Calculations on the alpha-ZrSi (010) surface (7.5 Å thick layer) with PBE yield a WF of 3.66 eV.
With r²SCAN+SOC, we obtain for a sheet of SnTiSe₄ (P2/m, No. 10) (2 ML) a WF of 5.88 eV.
With PBEsol, we obtain for the (100) surface of PtNiSi2 (Pmn21) (7.0 Å film) a WF of 4.93 eV.
With PW91, we obtain for the Fe (110) surface (Fm3̄m, No. 225) (8.4 Å thick layer) (remark: doubtful) a WF of 4.10 eV. In the lab, Fe (phase not stated) shows a work function of 4.5 eV (single crystal, (110) face, stepped surface).
With rVV10, we obtain for a sheet of MoSeTe (R3m, No. 160) (4 ML) (remark: doubtful) a WF of 5.43 eV.
With PBE, we obtain for the Al₂NiPt (100) surface (Pmn2₁, No. 31) (8.3 Å thick layer) a WF of 4.75 eV.
With PBE, we obtain for the B1 CdSe (001) surface (14.3 Å thick layer) a WF of 5.08 eV.
With PBEsol, we obtain for the PtBaSi₃ (100) surface (I4mm, No. 107) (8.8 Å thick layer) a WF of 3.69 eV.
Calculations on the C54 TiSi₂ (001) surface (8.6 Å thick layer) with PBEsol yield a WF of 3.55 eV. Measurements on TiSi2 (Fddd) find a work function of 3.95 eV.
With r2SCAN, we obtain for the NiCoSi₄ (110) surface (I4₁/amd, No. 141) (3.8 Å thick layer) a WF of 4.72 eV.
With LDA, we obtain for a sheet of SnTiS₃Se (Pm, No. 6) (1L nanosheet) (remark: doubtful) a WF of 6.19 eV.
Calculations on a sheet of NbSe₂ (R3̄m, No. 166) (1L nanosheet) with optB88-vdW yield a WF of 5.17 eV. When NbSe2 (P63/mmc) is measured, the work function is 5.9 eV.
Calculations on a (111) film of Rh (film thickness ~11 Å) with WC yield a WF of 5.42 eV.
With PBEsol, we obtain for the CoMnV₂ (110) surface (P4/mmm, No. 123) (8.1 Å thick layer) a WF of 4.72 eV.
Calculations on I substituting for S (IS) in a sheet of HfSSe (14.3% I-doped) with RPBE (remark: doubtful) yield a WF of 4.55 eV.
With PBEsol, we obtain for the PtSeTe (112̄0) surface (P3m1, No. 156) (9.8 Å thick layer) a WF of 4.76 eV.
Calculations on the GaRhNb₂ (110) surface (Pmmm, No. 47) (11.6 Å thick layer) with PW91 yield a WF of 4.69 eV.
Calculations on the ThGe₂ (001) surface (Cmcm, No. 63) (4.0 Å thick layer) with r2SCAN yield a WF of 3.89 eV.
With PBEsol, we obtain for the TaZr₂C₃ (001) surface (I4/mmm, No. 139) (6.9 Å thick layer) a WF of 3.34 eV.
Calculations on the VTiGe₂ (100) surface (Imm2, No. 44) (9.5 Å thick layer) with PBE yield a WF of 3.98 eV.
Calculations on the ordered Hf₀.₅Ti₀.₅Si (100) surface (Pmn2₁, No. 31) (5.5 Å thick layer) with rSCAN yield a WF of 4.04 eV.
Calculations on a sheet of FeMgClBr₃ with PBEsol yield a WF of 5.19 eV.
Calculations on the anti-CdI2-type Ag₂F (112̄0) surface (7.4 Å thick layer) with LDA yield a WF of 4.80 eV.
With PBE, we obtain for Nb substituting for Ti (NbTi) in a sheet of ordered Zr₀.₅Ti₀.₅Se₂ (25% Nb-doped) a WF of 5.24 eV.
Calculations on the L10 FeNi (110) surface (P4/mmm, No. 123) (7.0 Å thick layer) with r2SCAN yield a WF of 4.63 eV.
With PBEsol, we obtain for the NiPdSi (112̄0) surface (P3m1, No. 156) (4.0 Å thick layer) a WF of 4.69 eV.
Calculations on a sheet of WTiNaO₄ (P3m1, No. 156) (2 ML) with optB86b-vdW (remark: doubtful) yield a WF of 6.80 eV.
Calculations on the B1 InN (110) surface (11.5 Å thick layer) with PBE yield a WF of 4.41 eV.
Calculations on the ordered Ta₀.₅Nb₀.₅P (010) surface (Pc, No. 7) (18.7 Å thick layer) with RPBE yield a WF of 3.73 eV.
Calculations on the (100) surface of Y2AlSi2 (Immm) (12.2 Å film) with PBE yield a WF of 3.58 eV.
With BLYP, we obtain for the NiCoFe₂ (110) surface (P4/mmm, No. 123) (6.1 Å thick layer) a WF of 4.26 eV.
Calculations on the (100) surface of Ag2In5 (C2/m) (10.0 Å film) with LDA (remark: doubtful: the cells may differ in a second way, such as a distortion that only some of them made, so their differences needn't come from the stated change) yield a WF of 4.12 eV.